Compound	Space group	Case	measured	Theory	Result
rutile titania	-	-	band gap = 3.0 eV (rutile, direct)	revPBE	calculated widest gap near the Fermi level 1.837 eV; calculated gap between filled and empty levels 1.837 eV
Mg2AgCuSb2	R3m	neutral Ag vacancy, 24-atom cell	-	DFT-PBE	mean outward shift of the defect site's first shell of neighbours -0.192 Å; largest shift of a host atom 0.349 Å
Cr2CN	P-3m1, No. 164	-	-	DFT-PBE	formation energy -0.17 eV/atom
Li2TiO3 (lithium metatitanate)	C2/c, No. 15	(010) surface, film thickness 4.3 Å	-	revPBE	ionization energy 5.78 eV
ordered Ge0.5Si0.5O2	P2_1/c, No. 14	neutral Si-site vacancy, 36-atom simulation cell, with respect to the elemental phases	-	DFT-PBEsol	formation energy 14.59 eV
Pd4S (tetrapalladium sulfide)	P-42_1c, No. 114	(001) surface, film thickness 5.5 Å	-	DFT (r2SCAN)	surface energy 1.13 J/m2
BiBr (bismuth monobromide)	C2/m, No. 12	-	-	PBE+D3(BJ)	formation energy -0.61 eV/atom
Mg2AgCuAs2	P-4m2	Pb substituting for As, 1 in 8	-	PET-OMat-S (machine-learned potential)	substitution energy 1.32 eV
ZrSnSe4	P2/m	sheet, 2 layers	-	DFT (r2SCAN)	density of states within about 0.2 eV of the Fermi level 0.164 states/eV per atom
FeSi-type AuBe	-	-	volume = 12.71 Å³/atom (diffraction)	PET-MAD-S 1.6 (machine-learned potential)	volume 13.0 Å³/atom
t-zirconium oxide	-	neutral Zr-site vacancy, Zr-rich case, periodic cell with 24 atoms	-	PET-OMat-S+D3(BJ) (machine-learned potential)	formation energy 16.65 eV
(100) Al3As2Sb surface	Imm2, No. 44	film thickness 10.3 Å	-	DFT-PBEsol	ionization energy 5.18 eV